Computed values

crystal & symmetry & system & theory & computed band gap [eV] & measured \\
\hline
BiITe & P3m1 & - & HSE06, corrected for spin-orbit coupling & 0.66 & optical gap = 0.39 eV (295 K, absorption) \\
Ca2ZnSi2O7 & P-421m & - & r²SCAN0 & 7.06 & - \\
Ba3GeS5 & Pnma & on the r2SCAN+rVV10 structure & HSE06 & 3.19 & band gap = 3.0 eV (orthorhombic, single crystal) \\
Ag2GeIn2Se6 & Cc & on the r2SCAN+rVV10 structure & PBE0 & 1.99 & band gap = 1.62 eV (100 K, optical absorption edge) \\
Ag2KPS4 & I-42m & on the r2SCAN structure & r²SCANh & 2.25 & optical gap = 2.92 eV (at an unstated temperature, from a Tauc plot) \\
O6RbScSe2 & P6_3mc & on the r2SCAN structure & DD-RSH-CAM with spin-orbit coupling & 8.06 & optical gap = 4.9 eV (298 K, UV-vis diffuse reflectance) \\
tetragonal STl & I4/mcm & on the r2SCAN+rVV10 structure & HSE06 & 1.07 & band gap = 0.9 eV \\
cubic I6Rb2Te & - & on the r2SCAN+rVV10 structure & G0W0@r²SCAN, plus r²SCAN's shift by spin-orbit coupling & 1.92 & I6Rb2Te (P4/mnc): optical gap = 1.43 eV (optical) \\